Calculated properties

Compound & Space group & System & Method & Remark & Theoretical energy band gap [eV] & expt. \\
\hline
ordered Si$_{0.4}$Ge$_{0.6}$ & R3m & - & GFN1-xTB (tight binding) & - & 0.22 & Si0.4Ge0.6 (alloy, amorphous): optical gap 1.41 eV (film, hydrogenated alloy) \\
ordered Mg$_{0.5}$Cd$_{0.5}$S & P3m1 & +2% biaxial strain in (10$\bar{1}$0), no Poisson relaxation & GLLB-SC & - & 3.43 & - \\
Hf2VSe4Te2 & P3m1 & - & optPBE-vdW & - & 0.00 & - \\
PbCdKCs & Ama2 & - & B1WC & - & 0.84 & - \\
C$_{11}$H$_{17}$NS$_{3}$ & P1 & - & HSE06+D3 & - & 4.23 & - \\
NbBi$_{2}$LiO$_{6}$ & R3 & 67% unlike-species pairs, R3 ordering & PBEsol & doubtful: a label or description may not fit the structure that was computed & 2.45 & - \\
C$_{2}$H$_{6}$Cd & P2$_{1}$/c & - & SCAN0 & - & 5.76 & - \\
SnRhU & P$\bar{6}$2m & - & LDA & - & 0.00 & - \\
BiSe$_{2}$ & R$\bar{3}$m & - & HSE12s & - & 0.00 & - \\
Ba2BiTaO6 & C2/m & -0.75% uniaxial strain along [001] & CAM-B3LYP & - & 6.48 & Ba2BiTaO6 (R-3): band gap 3.2 eV (film, 40 nm, optical absorption) \\
MnZn7 & R-3m & - & vdW-DF2 & - & 0.00 & - \\
C$_{12}$H$_{9}$NOS$_{2}$ & P2$_{1}$/c & - & SCAN+rVV10 & - & 2.82 & - \\